Computed values

## r-BN [R3m], sheet, 2 layers
rev-vdW-DF2 results
calculated band gap: 4.47 eV
observed: BN (R3m): optical gap = 6.15 eV (film, 1 layer, 4 K, deep-UV reflectance contrast)

## ZrSe$_{2}$ (zirconium selenide) [Pca2$_{1}$], (100) slab, 6.7 Å film
HSE06@PBE results
calculated band gap: 1.64 eV
observed: bulk ZrSe2 (1T, P-3m1): band gap = 1.1 eV

## Zn4SSe2Te [P3m1], (11-20) surface, 6.0 Å film
HSE06@PBE results
calculated band gap: 3.07 eV

## Al$_{4}$P$_{3}$As [Amm2]
DFT (PBEsol) results
calculated band gap: 1.19 eV

## (001)-oriented rock-salt ZnO surface [Fm-3m], 10.7 Å film
PBE0@PBE results
calculated band gap: 3.27 eV
observed: bulk ZnO (hexagonal): band gap = 3.3 eV (4 K, direct)

## TlAs (thallium arsenide), thin film exposing the (110) face, about 9 Å thick
r2SCAN+D3(BJ) results
calculated band gap: 0.39 eV

## TaTi$_{2}$NbO$_{8}$ (tantalum titanium niobium oxide) [Pmmm]
LAK results
calculated band gap: 0.00 eV

## (100)-oriented tetragonal ZrO$_{2}$ surface, 3.6 Å film
hybrid DFT (HSE06) results
calculated band gap: 5.12 eV
observed: bulk ZrO2 (tetragonal, P42/nmc): band gap = 5.8 eV

## PbSn$_{3}$O$_{4}$ (lead tin oxide) [Amm2], 2D sheet, 2 layers
DFT (LDA) results
calculated band gap: 0.95 eV

## GeSiO$_{4}$ [Pmn2$_{1}$]
DFT (r2SCAN) results
calculated band gap: 3.67 eV

## Sn$_{2}$GeSe$_{6}$ [C2/m], 2D sheet, 2 layers
hybrid DFT (HSE06) results
calculated band gap: 0.87 eV

## CsI3 [Pnma], (001) surface, 15.1 Å film
DFT (PBEsol) results
calculated band gap: 1.89 eV
observed: bulk CsI3 (Pnma): band gap = 1.79 eV (single crystal)

## (010)-oriented Ge$_{2}$N$_{2}$O surface [Cmc2$_{1}$], 11.6 Å film
PBE0@PBE results
calculated band gap: 3.80 eV

## orthorhombic Bi2Se3 [Pnma], sheet, 1 layer
rVV10 results
calculated band gap: 1.09 eV
observed: Bi2Se3 (tetradymite-type, 2 quintuple layers, R-3m): optical gap = 0.8 eV (few layers, film, 2 layers, optical absorption)

## Li$_{2}$ScInO$_{4}$ (lithium scandium indium oxide) [I-4m2], (100) slab, 8.5 Å film
hybrid DFT (HSE06) results
calculated band gap: 3.97 eV

## Pt3S2Se4 [C2/m], (010) surface, 16.7 Å film
DFT (PBEsol) results
calculated band gap: 0.00 eV

## Mg2CdZnO4 [Cm]
WC results
calculated band gap: 1.12 eV

## (11-20)-oriented GaAlNP surface [P3m1], 3.5 Å film
DFT (LDA) results
calculated band gap: 2.47 eV

## LaTaO$_{4}$ (lanthanum tantalum oxide) [P2/c], (010) slab, 5.7 Å film
DFT (r2SCAN) results
calculated band gap: 4.89 eV

## AgCrS$_{2}$ (silver chromium sulfide) [R3m], (11-20) slab, 6.9 Å film
DFT (LDA) results
remark: doubtful: the gap is so narrow that the bands may be crossed or inverted
calculated band gap: 0.04 eV

## HfZrTi$_{2}$O$_{8}$ (hafnium zirconium titanium oxide) [Pmmm]
hybrid DFT (HSE06) results
calculated band gap: 3.25 eV

## (110)-oriented Cs$_{2}$SnBr$_{2}$I$_{4}$ surface [Imm2], 13.7 Å film
RPBE results
calculated band gap: 0.69 eV
observed: Cs2SnBr2I4 (alloy, Fm-3m): optical gap = 1.4 eV (film, UV-vis-NIR absorption edge)

## HgSbAsO$_{6}$ [P312]
hybrid DFT (HSE06) results
calculated band gap: 1.89 eV

## In$_{3}$GaN$_{4}$ (indium gallium nitride) [Cm], (010) slab, 5.2 Å film
HSEsol results
calculated band gap: 1.42 eV